Computed values

Within r2SCAN meta-GGA, Ti₃C₂ in P3̄m1 (using the Zr₃C₂ cell parameters) (remark: doubtful: a control may not isolate what it is meant to, or may not be quite as described) is found to have a density of states within about 0.2 eV of the Fermi level of 0.626 states/eV per atom, a Drude plasma energy (mean over directions) of 2.785 eV, a Drude plasma energy (in the basal plane) of 3.110 eV, a Drude plasma energy (along c) of 1.981 eV, a resistivity times mean free path, ρλ (mean over directions) of 19.68 10⁻¹⁶ Ω m² and a resistivity times mean free path, ρλ (in the basal plane) of 15.52 10⁻¹⁶ Ω m². Within AM05, Zn4Cu in I4/mmm (on the lattice of Pt4Cu) is found to have a density of states within about 0.2 eV of the Fermi level of 0.292 states/eV per atom. Within r2SCAN+D3(BJ), 2H-NbS₂ (under biaxial strain of -1.2% in the (0001) plane) is found to have a density of states within about 0.2 eV of the Fermi level of 0.841 states/eV per atom, an energy relative to the unstrained cell of 4.283 meV/atom and a mean in-plane stress, positive in tension of -3.220 GPa. NbSi₂C₃ in Imm2 was studied in r2SCAN meta-GGA, where its density of states within about 0.2 eV of the Fermi level equals 0.386 states/eV per atom. Within r2SCAN meta-GGA, Cu₂MoTiGe₄ in P4mm is found to have a density of states within about 0.2 eV of the Fermi level of 0.288 states/eV per atom. VNi₂AgS₄ in P4̄2m (ε_[110] = +2.4%, uniaxial) was studied in DFT-LDA, where its density of states within about 0.2 eV of the Fermi level equals 0.790 states/eV per atom, its spin polarisation near the Fermi level equals -47.42 % and its largest spin moment on one atom equals 0.526 μB. InAl₂ in C2/m was studied in r2SCAN meta-GGA, where its density of states within about 0.2 eV of the Fermi level equals 0.402 states/eV per atom, its shear modulus (Hill average) equals 12.53 GPa, its Young's modulus (Hill average) equals 35.03 GPa, its Drude plasma energy (mean over directions) equals 11.70 eV, its resistivity times mean free path, ρλ (mean over directions) equals 5.878 10⁻¹⁶ Ω m² and its Poisson's ratio (Hill average) equals 0.398. Within DFT (PBEsol), PbO₂ in I4₁/amd is found to have a density of states within about 0.2 eV of the Fermi level of 0.536 states/eV per atom, a shear modulus (Hill average) of 24.44 GPa, a Young's modulus (Hill average) of 68.06 GPa, an elastic constant C11 of 181.0 GPa, an elastic constant C12 of 48.38 GPa and an elastic constant C13 of 90.15 GPa. InIrFeHf in F4̄3m was studied in r2SCAN+rVV10, where its density of states within about 0.2 eV of the Fermi level equals 0.164 states/eV per atom and its mean Fermi velocity equals 2.118 10⁵ m/s. Experiment gives unstrained AlCo2Ta (Fm-3m) an ordered moment of 0.75 μB (for Co). Within HSE06 hybrid DFT, Heusler AlCo₂Ta (ε_[110] = -1.5%, uniaxial) is found to have a density of states within about 0.2 eV of the Fermi level of 0.145 states/eV per atom, a spin polarisation near the Fermi level of 90.58 %, a largest spin moment on one atom of 1.368 μB, an energy relative to the unstrained cell of 3.136 meV/atom and a uniaxial stress, positive in tension of -5.073 GPa. Within DFT-LDA, In₄N₂PAs in Pm (shear strain of +4.5% between the [010] and [001] directions) is found to have a density of states within about 0.2 eV of the Fermi level of 0.150 states/eV per atom, an energy relative to the unstrained cell of 4.016 meV/atom and a shear stress of 1.344 GPa. Within HISS, TaTi2Ru in P4/mmm (on the lattice of ZrTi2Ru) is found to have a density of states within about 0.2 eV of the Fermi level of 0.658 states/eV per atom and a mean Fermi velocity of 4.059 10⁵ m/s. Within WC, L12 AgPt₃ (ε_[001] = +1.6%, uniaxial) is found to have a density of states within about 0.2 eV of the Fermi level of 0.943 states/eV per atom and a mean Fermi velocity of 4.184 10⁵ m/s. Cu₂LaSi₃ in P6/mmm was studied in SG4, where its density of states within about 0.2 eV of the Fermi level equals 0.297 states/eV per atom. Within mBEEF, SrIrCuZn in R3m (-0.5% uniaxial strain along [1-100]) is found to have a density of states within about 0.2 eV of the Fermi level of 0.418 states/eV per atom and a mean Fermi velocity of 5.024 10⁵ m/s. CoB in Pnma (under biaxial strain of +0.8% in the (001) plane) was studied in DFT (PBEsol), where its density of states within about 0.2 eV of the Fermi level equals 0.206 states/eV per atom, its energy relative to the unstrained cell equals 1.630 meV/atom and its mean in-plane stress, positive in tension equals 4.146 GPa. PtIrGe in F4̄3m was studied in MS1, where its density of states within about 0.2 eV of the Fermi level equals 0.290 states/eV per atom and its mean Fermi velocity equals 10.65 10⁵ m/s. CuAlTi₂ in P4/mmm was studied in HSE06 hybrid DFT (remark: doubtful: a missing or small moment may come from starting with too little spin, or none), where its density of states within about 0.2 eV of the Fermi level equals 0.921 states/eV per atom and its mean Fermi velocity equals 3.179 10⁵ m/s. AlPt₅ in P6̄2m was studied in DFT (PBEsol), where its density of states within about 0.2 eV of the Fermi level equals 0.943 states/eV per atom, its shear modulus (Hill average) equals 60.71 GPa, its Young's modulus (Hill average) equals 168.9 GPa, its elastic constant C11 equals 351.3 GPa, its elastic constant C12 equals 223.1 GPa and its elastic constant C13 equals 205.2 GPa. Within r2SCAN meta-GGA, MgZrIn6 in P4/mmm is found to have a density of states within about 0.2 eV of the Fermi level of 0.456 states/eV per atom. Within mBEEF, Ir2ZnGa in P4/mmm is found to have a density of states within about 0.2 eV of the Fermi level of 0.207 states/eV per atom. CuAg₂Mg in I4/mmm (+2.4% (110) biaxial strain, out-of-plane dimension fixed) was studied in r2SCAN+SOC, where its density of states within about 0.2 eV of the Fermi level equals 0.290 states/eV per atom, its mean Fermi velocity equals 12.61 10⁵ m/s, its energy relative to the unstrained cell equals 11.09 meV/atom and its mean in-plane stress, positive in tension equals 4.431 GPa. La4Al2O in I4/mmm was studied in r2SCAN meta-GGA, where its density of states within about 0.2 eV of the Fermi level equals 0.687 states/eV per atom. Within r2SCAN meta-GGA, Zr2MoPd in P4/mmm (on the lattice of Ti2MoPd) is found to have a density of states within about 0.2 eV of the Fermi level of 0.489 states/eV per atom and a mean Fermi velocity of 3.878 10⁵ m/s. Within HSE06 hybrid DFT, Sr2CaAg3 in P4/mmm is found to have a density of states within about 0.2 eV of the Fermi level of 0.676 states/eV per atom. Within r2SCAN meta-GGA, Ir2RhCu in I-4m2 (on the lattice of Ir2RhPt) is found to have a density of states within about 0.2 eV of the Fermi level of 1.048 states/eV per atom, a mean Fermi velocity of 3.609 10⁵ m/s, a Drude plasma energy (mean over directions) of 5.630 eV, a Drude plasma energy (in the basal plane) of 6.482 eV, a Drude plasma energy (along c) of 3.326 eV and a resistivity times mean free path, ρλ (mean over directions) of 7.116 10⁻¹⁶ Ω m². In2PdNi in P4/mmm was studied in HISS, where its density of states within about 0.2 eV of the Fermi level equals 0.238 states/eV per atom, its mean Fermi velocity equals 12.76 10⁵ m/s, its shear modulus (Hill average) equals 48.81 GPa, its Young's modulus (Hill average) equals 131.1 GPa, its elastic constant C11 equals 219.5 GPa and its elastic constant C12 equals 77.06 GPa. BaLaFeO4 in I4mm was studied in DFT (PBEsol), where its density of states within about 0.2 eV of the Fermi level equals 0.297 states/eV per atom, its spin polarisation near the Fermi level equals -70.90 % and its largest spin moment on one atom equals 2.742 μB. Within DFT-LDA, SnCd₃S₃Se in R3m is found to have a density of states within about 0.2 eV of the Fermi level of 0.109 states/eV per atom. Within HSE06 hybrid DFT, α′-Ag3In in Pm-3m (-1% uniaxial strain along [111]) is found to have a density of states within about 0.2 eV of the Fermi level of 0.244 states/eV per atom and a mean Fermi velocity of 14.25 10⁵ m/s. NiHfSi in I4/mmm was studied in HSEsol+SOC, where its density of states within about 0.2 eV of the Fermi level equals 0.427 states/eV per atom. Within DFT-LDA, Au₂GeSe₂Te in Imm2 is found to have a density of states within about 0.2 eV of the Fermi level of 0.197 states/eV per atom.